With PBEsol, we obtain for RuPSe (space group P2$_{1}$/c) ((001)-plane biaxial strain: +2.25%, cell clamped out of plane) an energy relative to the unstrained structure of 21.30 meV per atom and an average in-plane stress (σ$_{xx}$ + σ$_{yy}$)/2 (tensile > 0) of 8.935 GPa.
Calculations on Ti4Bi2SbAs5 (space group Pm) with r²SCAN yield a density of states within about 0.4 eV of the Fermi energy of 0.315 states/eV per atom, a highest Gamma-point phonon wavenumber of the calculated cell of 308.6 cm⁻¹ and an E$_{mix}$ (ref. Ti$_{2}$BiSb$_{3}$ and Ti$_{2}$BiAs$_{3}$, both Fmm2) of 6.519 meV per atom.
Calculations on Mg$_{2}$Zn$_{2}$S$_{3}$Se (space group P3m1) with DD-PBE0 yield a calculated minimum direct band gap of 3.356 eV.
Calculations on LaY4Cd (space group P4/mmm) with PBEsol yield a density of states within about 0.2 eV of the Fermi energy of 1.436 states/eV per atom, a modulus of rigidity (Hill average) of 23.33 GPa, a Hill Young's modulus E$_{H}$ of 59.24 GPa, an elastic stiffness c11 of 75.48 GPa, an elastic stiffness c12 of 18.21 GPa and an elastic stiffness c13 of 35.78 GPa.
With r2SCAN+D3(BJ)-ATM, we obtain for ZnS (space group R3m) ((0001) biaxial strain, ε = +1.5%) a cell volume per atom of 19.8 A^3/atom. In experiments on unstrained ZnS (P63mc), the volume is 19.81 Å³/atom (diffraction).
With HSE06, we obtain for CdHgZn$_{2}$S$_{4}$ (space group Cm) (P = 6 GPa) a calculated electronic band gap of 2.21 eV.
With HSE06, we obtain for HfCrC (space group P3m1) a net magnetic moment μ of 0.67 Bohr magnetons per atom.
With r2SCAN+SOC, we obtain for Sc$_{2}$GaC (space group R3m) a cell volume per atom of 17.1 A^3/atom.
With optB86b-vdW, we obtain for Ga2Al2As3Sb (space group C2) (-3% biaxial strain in the (001) plane, other dimensions held) an energy relative to the unstrained structure of 22.20 meV per atom and an average in-plane stress (σ$_{xx}$ + σ$_{yy}$)/2 (tensile > 0) of -5.078 GPa.
With PBEsol, we obtain for TaAu$_{4}$ (space group I4/m) a min. optical phonon freq. at Γ (imag. as negative) of 81.24 cm⁻¹.
With PET-OMat-S (machine-learned potential), we obtain for NbCoIrSi2 (space group I-4m2) an E$_{form}$ of -0.53 eV atom⁻¹.
Calculations on BaTaN$_{3}$ (space group Cmcm) with HSE06 yield a harmonic average of the effective mass of holes over crystal directions of 0.761 mₑ and a highest Gamma-point phonon wavenumber of the calculated cell of 1191 cm⁻¹.
With WC, we obtain for Mg2Cd2STe3 (space group Cm) a cell volume per atom of 30.9 A^3/atom.
With PBEsol, we obtain for Pt$_{2}$Cu$_{5}$Ag (space group I4/mmm) an E$_{form}$ of -0.06 eV atom⁻¹.
With PBEsol, we obtain for Zn$_{2}$HgPI$_{3}$ (space group Pm) (keeping the Zn$_{2}$HgAsI$_{3}$ lattice) (remark: without LO-TO splitting) an ω$_{max}$(Γ) of 368 cm⁻¹.
Calculations on c-Zr$_{3}$N$_{4}$ (space group I-43d) with PBEsol yield an E$_{form}$ of -1.68 eV atom⁻¹.
With PBEsol, we obtain for Sc$_{3}$Ti$_{3}$In$_{2}$ (space group Amm2) a net magnetic moment μ of 0.24 Bohr magnetons per atom.
Calculations on Au$_{2}$GaAlO$_{4}$ (space group P-6m2) with PBEsol (remark: without LO-TO splitting) yield an ω$_{max}$(Γ) of 763 cm⁻¹.
With OFR2, we obtain for Sr2MgAg (space group P4mm) an E$_{form}$ of -0.08 eV atom⁻¹.
With HSEsol+SOC, we obtain for MgCu$_{2}$SnSe$_{3}$Te (space group Cm) a calculated minimum direct band gap of 0.846 eV and a harmonic average of the effective mass of holes over crystal directions of 0.228 mₑ.
With rMS-RPBEl, we obtain for GeSe$_{2}$ (space group I4/mcm) (keeping the PbSe$_{2}$ lattice) a density of states within about 0.2 eV of the Fermi energy of 0.084 states/eV per atom.
With HSE06+D3(BJ), we obtain for YCdNS (space group R-3m) a cell volume per atom of 18.6 A^3/atom.
With HSE06, we obtain for Hg$_{2}$GaAl (space group C2/m) (keeping the Zn$_{2}$GaAl lattice) (remark: without LO-TO splitting) an ω$_{max}$(Γ) of 293 cm⁻¹.
Calculations on NaLiO (space group F-43m) with HSE06+BSE yield an E$_{b}$ (lowest direct exciton) of 0.909 eV, an optical gap (lowest bright exciton) of 3.733 eV and a refractive index at 589 nm including excitonic effects of 1.927.
With PBEsol, we obtain for K4Pt2SeS3 (space group C2) a transverse elastic wave velocity in the polycrystal of 1.957 km/s and a Θ$_{D}$ (elastic) of 224.0 K.
Calculations on Ag2BiGaO4 (space group P-3m1) with HSE06 yield a cell volume per atom of 14.9 A^3/atom.
With r²SCAN, we obtain for SrZnInAl$_{2}$ (space group Imm2) (keeping the SrZnInGa$_{2}$ lattice) a density of states within about 0.2 eV of the Fermi energy of 0.241 states/eV per atom, a Drude ħω_p (rms average over x, y and z) of 4.706 eV and a (ρλ)_avg over directions of 21.16 10⁻¹⁶ Ω m².
With AM05, we obtain for CrB$_{4}$ (space group Immm) (under uniaxial strain of -1.6% in the [100] direction) a calculated electronic band gap of 0.00 eV.
With PBEsol, we obtain for FeGa$_{2}$Te$_{4}$ (space group P-42m) (remark: not the ground state) a min. optical phonon freq. at Γ (imag. as negative) of 51.24 cm⁻¹.
Calculations on PdCu4Bi (space group F-43m) with HSE06 yield a cell volume per atom of 14.8 A^3/atom.
With PBEsol, we obtain for NbMo$_{2}$CrO$_{6}$ (space group R3) (keeping the VMo$_{2}$CrO$_{6}$ lattice) (remark: doubtful; without LO-TO splitting) an ω$_{max}$(Γ) of 746 cm⁻¹.
Calculations on PbSi$_{2}$CGe$_{2}$ (space group P3m1) ((11-20) biaxial strain, ε = +1%) with r2SCAN+rVV10 yield a density of states within about 0.2 eV of the Fermi energy of 0.047 states/eV per atom, an energy relative to the unstrained structure of 2.339 meV per atom and an average in-plane stress (σ$_{xx}$ + σ$_{yy}$)/2 (tensile > 0) of 1.851 GPa.